SevenNet-0 (machine-learned potential) predicts that scandium zirconium sulfide (ScZrS) (space group P4/nmm) has an atomic volume of 19.8 Å³/atom.
PET-MAD-S 1.6 (machine-learned potential) predicts that the V-W-Ru compound V4WRu (space group Cmmm) (ε_biax = -1% in the (001) plane) has an atomic volume of 13.6 Å³/atom.
HSEsol gives HgIn4SeTe2 (space group P2/m) (pressurized to 2 GPa) an atomic volume of 26.0 Å³/atom.
GGA-PBEsol predicts that HgGeSb2 (space group R-3m) has an atomic volume of 24.7 Å³/atom.
GGA-PBEsol predicts that InGa2BSb4 (space group R3m) has an atomic volume of 27.2 Å³/atom.
PET-OMAD-S+D3(BJ) (machine-learned potential) predicts that Ga4S4TeSe (space group Imm2) has an atomic volume of 23.3 Å³/atom.
SCAN+rVV10 predicts that TiNiCuAl (space group F-43m) (-0.5% biaxial strain in the (001) plane) has an atomic volume of 12.6 Å³/atom.
BEEF-vdW gives elemental selenium (space group Cmme) an atomic volume of 35.9 Å³/atom. In the lab, Se (P21/c) shows a volume of 28.47 Å³/atom (173 K, diffraction).